## trigonal RbCrVCl6 (P312, trigonal), (11-20) slab, 12.4 Å film
DFT (PBEsol) results
magnetic moment per atom: 0.67 μ_B/atom

## KIrF6, (11-20) slab, about 8 Å thick (on the ordered crystal's own axes)
HSE06 hybrid DFT results
magnetic moment per atom: 0.25 μ_B/atom

## monoclinic MgMnBi2S4Cl2 (C2/m, monoclinic), (010) slab, 5.7 Å film
r2SCAN meta-GGA results
remark: not the ground state
magnetic moment per atom: 0.50 μ_B/atom

## Ta3Nb4Mn (P4/mmm), (110) surface, 6.8 Å film
HSE06 hybrid DFT results
remark: doubtful: the cells may be in different spin or electronic states, so their differences needn't come from the stated change
magnetic moment per atom: 0.25 μ_B/atom

## monoclinic Fe2CoPd8 (C2/m, monoclinic)
r2SCAN meta-GGA results
magnetic moment per atom: 1.02 μ_B/atom

## monoclinic BaVAs2O8 (C2/m, monoclinic)
HSE12s results
magnetic moment per atom: 0.08 μ_B/atom

## hexagonal MgMn2Zn3Se6 (P-62m, hexagonal)
r2SCAN meta-GGA results
magnetic moment per atom: 0.83 μ_B/atom

## rhombohedral CoPt2Ni4 (R3m, rhombohedral), (11-20) slab, 6.5 Å film
DFT (PBEsol) results
magnetic moment per atom: 0.80 μ_B/atom

## CoO2 (R-3m)
PBEsol+SOC results
magnetic moment per atom: 0.28 μ_B/atom

## L12-ordered CoPt3
optB86b-vdW results
magnetic moment per atom: 0.72 μ_B/atom
measured: saturation moment per atom 0.7 μB

## RuCoNiAl, (100) slab, about 7 Å thick
r2SCAN meta-GGA results
magnetic moment per atom: 0.86 μ_B/atom

## trigonal Ba3FeTaNbO9 (P3m1, trigonal)
HSE06 hybrid DFT results
magnetic moment per atom: 0.27 μ_B/atom

## monoclinic VPtS4 (C2/m, monoclinic), nanosheet, 1 layer
rVV10 results
magnetic moment per atom: 0.17 μ_B/atom

## cubic Cs2KNiF6 (Fm-3m, cubic), (110) slab, 12.5 Å film
r2SCAN meta-GGA results
remark: doubtful
magnetic moment per atom: 0.17 μ_B/atom

## tetragonal CrFe2Al (P4/mmm, tetragonal), (110) slab, 3.9 Å film
rev-vdW-DF2 results
remark: doubtful
magnetic moment per atom: 0.31 μ_B/atom

## orthorhombic UWB4 (Cmmm, orthorhombic)
AM05 results
remark: doubtful
magnetic moment per atom: 0.08 μ_B/atom

## LiUN2 (I41/amd)
DFT (PBEsol) results
magnetic moment per atom: 0.25 μ_B/atom

## Fe2CoPdNi2, (100) slab, about 11 Å thick (on the ordered crystal's own axes), with Mn for the outermost Ni
HSE12s results
magnetic moment per atom: 2.19 μ_B/atom

## trigonal SrCuO6I (P312, trigonal), (11-20) slab, 10.3 Å film
HSE06 hybrid DFT results
magnetic moment per atom: 0.11 μ_B/atom

## trigonal Fe2Ga2S5 (P-3m1, trigonal), nanosheet, 1 layer
r2SCAN+rVV10 results
remark: not the ground state
magnetic moment per atom: 0.89 μ_B/atom

## VTe4 (P4/nbm), sheet, 2 layers
r2SCAN meta-GGA results
magnetic moment per atom: 0.25 μ_B/atom

## cubic MnCu2Ga (Fm-3m, cubic)
r2SCAN meta-GGA results
magnetic moment per atom: 0.96 μ_B/atom

## MnCr2TaO8, (010) slab, about 10 Å thick (on the ordered crystal's own axes), with Se for the outermost O
HSE06 hybrid DFT results
magnetic moment per atom: 0.72 μ_B/atom

## tetragonal Mn4FePtNi4 (P4mm, tetragonal), (110) slab, 8.2 Å film
DFT (PBEsol) results
magnetic moment per atom: 2.01 μ_B/atom

## monoclinic SnIrPtO6 (Cm, monoclinic)
HSE06+D3(BJ) results
remark: doubtful: a missing or small moment may come from starting with too little spin, or none
magnetic moment per atom: 0.00 μ_B/atom

## orthorhombic MnFePd2PtNi3 (Pmmm, orthorhombic)
DFT (PBEsol) results
magnetic moment per atom: 1.17 μ_B/atom

## CsRb2Cr3Se6 (Cm)
r2SCANh results
magnetic moment per atom: 0.75 μ_B/atom

## monoclinic Co2Ni8Zn (C2/m, monoclinic)
DFT (PBEsol) results
magnetic moment per atom: 0.69 μ_B/atom

## rhombohedral Fe2Co3 (R-3m, rhombohedral), (0001) slab, 10.1 Å film
DFT (PBEsol) results
remark: not the ground state
magnetic moment per atom: 1.91 μ_B/atom

## Cu4CoSn2S7 (C2)
r2SCAN+rVV10 results
remark: not the ground state
magnetic moment per atom: 0.21 μ_B/atom

## hexagonal Y2MnGa3 (P6_3/mmc, hexagonal), (10-10) slab, 14.3 Å film
r2SCAN meta-GGA results
magnetic moment per atom: 0.60 μ_B/atom

## SbVO4 (P21/c), (001) surface, 5.2 Å film
HSE06 hybrid DFT results
remark: not the ground state
magnetic moment per atom: 0.00 μ_B/atom